DFT results

V2CS2 in R-3m, No. 166, point defect Se_{S}, 1/14 substitution by HSE06+D3(BJ) -> density of states within about 0.4 eV of the Fermi energy 0.259 states/eV per atom
Fe14CoNi in Cmmm, No. 65 by r2SCAN meta-GGA -> density of states within about 0.4 eV of the Fermi energy 0.575 states/eV per atom, spin polarization P close to the Fermi level -53.09 %, largest single-site spin moment (m_max) 2.936 μB
FePt2Ni in P4/mmm, No. 123, point defect Sn_{Ni}, 1/8 substitution by r2SCAN meta-GGA -> density of states within about 0.4 eV of the Fermi energy 0.705 states/eV per atom, spin polarization P close to the Fermi level -62.83 %, largest single-site spin moment (m_max) 3.450 μB
δ-WC, point defect S_{C}, 1/18 substitution by r2SCAN+D3(BJ)+SOC -> density of states within about 0.4 eV of the Fermi energy 0.114 states/eV per atom
Y5Ru2Ga in Fmmm, No. 69 by GAM -> density of states within about 0.4 eV of the Fermi energy 0.847 states/eV per atom
La2AgCu3Al4 in P-4m2, No. 115, neutral point defect La_{Cu} (4-fold site), 30-atom supercell by HSE06 hybrid DFT -> density of states within about 0.4 eV of the Fermi energy 0.413 states/eV per atom
Ru2B3 in P63/mmc, No. 194, point defect Se_{B} (6-fold site), 1/24 substitution by r2SCAN+SOC -> density of states within about 0.4 eV of the Fermi energy 0.290 states/eV per atom
In8N5P3 in Pm, No. 6, point defect Pb_{In} (site 5 of 8), 1/16 substitution by r2SCAN meta-GGA -> density of states within about 0.4 eV of the Fermi energy 0.110 states/eV per atom
Ni2AgTe3 in P-3m1, No. 164, point defect I_{Te}, 1/18 substitution by HSE12s -> density of states within about 0.4 eV of the Fermi energy 0.171 states/eV per atom
La8Ga6AlTl in Fmm2, No. 42 by r2SCAN meta-GGA -> density of states within about 0.4 eV of the Fermi energy 0.909 states/eV per atom, ΔH_mix relative to La4Ga3Al (Pmm2) and La4Ga3Tl (Pmm2) 0.822 meV atom⁻¹
Ru5Co in R32, No. 155, neutral point defect O_{i}, 24-atom supercell by r2SCAN meta-GGA -> density of states within about 0.4 eV of the Fermi energy 0.896 states/eV per atom
Zr2TiMo3N6 in P312, No. 149 by HISS -> density of states within about 0.4 eV of the Fermi energy 0.245 states/eV per atom
Ti2NbSn in P4/mmm, neutral Ti-on-Sn antisite, 32-atom cell by MS-PBEl -> density of states within about 0.4 eV of the Fermi energy 0.965 states/eV per atom
Mg2Pt3Al in Cmmm, Cd substituting for Mg (site 3 of 3), 1 in 12 by r2SCAN+D3(BJ) -> density of states within about 0.4 eV of the Fermi energy 0.223 states/eV per atom
Sr2LaMn2O7 in I4mm by r2SCAN meta-GGA -> density of states within about 0.4 eV of the Fermi energy 0.092 states/eV per atom, spin polarization P close to the Fermi level 99.76 %, largest single-site spin moment (m_max) 3.103 μB [observed: Sr2LaMn2O7 (bilayer Ruddlesden-Popper, tetragonal, type-A AFM, I4/mmm): ordered moment 2.63 μB (for Mn, 20 K, single crystal neutron diffraction)]
ZrIn6 in Fm-3m by r2SCAN meta-GGA -> density of states within about 0.4 eV of the Fermi energy 0.517 states/eV per atom